Simulation summary

RuGa2 [P4/mmm] by DFT (PBEsol) => computed band gap 0.00 eV; vs experiment: RuGa2 (Fddd): optical gap 0.85 eV (300 K, direct)
NiO [R-3m] by DFT (r2SCAN) => computed band gap 2.38 eV; vs experiment: band gap 3.5 eV (4 K, optical reflectivity)
MgVI4 [R-3m], +3.6% strain along the [11-20] axis, no transverse cell relaxation by HSE06+D3(BJ) (remark: doubtful: the k-points may have missed a band edge, or a crossing of bands) => computed band gap 3.54 eV
GeSn2 [P3m1], +4.5% uniaxial strain along [0001] by vdW-DF-cx => computed band gap 0.00 eV